CaPd5 in P6/mmm / DFT (LDA) / V/N 17.0 Å3/atom; vs experimental value: volume 16.15 Å³/atom (diffraction)
KIF2 in P63/mmc / PET-MAD-S 1.6 (machine-learned potential) (remark: without LO-TO splitting) / highest Γ-point phonon frequency 482 cm-1
Ti2Ru3AgAl2 in I-4m2 / DFT-r2SCAN / calculated E_gap 0.00 eV
BaPbF6 in R-3m / DFT-r2SCAN / lowest optical phonon frequency at Γ (imaginary shown as negative) -63.72 cm-1
Ti8Mo2NiPt in I4/mmm / DFT-r2SCAN (remark: without LO-TO splitting) / highest Γ-point phonon frequency 287 cm-1
Al2Ga2PAs2Sb in P1 / GFN1-xTB (tight binding) / V/N 23.5 Å3/atom
CaMg5N2Bi2 in I4/mmm / DFT-r2SCAN / calculated E_gap 0.74 eV
Ga3AlAs2Bi2 in Cmm2 / DFT-PBEsol / mean density of states in a window of roughly ±0.2 eV centred on E_F 0.046 states/eV per atom / isotropic shear modulus μ (Hill approximation) 28.46 GPa / Hill Young's modulus E_H 72.38 GPa / Poisson's ratio ν_H in the Hill approximation 0.272 / longitudinal wave velocity of the polycrystalline aggregate 3.831 km s⁻¹ / speed of sound (shear waves, polycrystal) 2.145 km s⁻¹
InGa2As3 in Imm2 / DFT-PBEsol / V/N 24.4 Å3/atom
ordered In0.2Al0.8Sb in Imm2 / r2SCAN+D3(BJ) / calculated E_gap 1.33 eV
K2NaSb in F-43m / DFT-PBEsol / calculated smallest valence-to-conduction band gap at the same k-point 0.780 eV
Pt2CoAl3 in P4/mmm / DFT-PBEsol (remark: without LO-TO splitting) / highest Γ-point phonon frequency 353 cm-1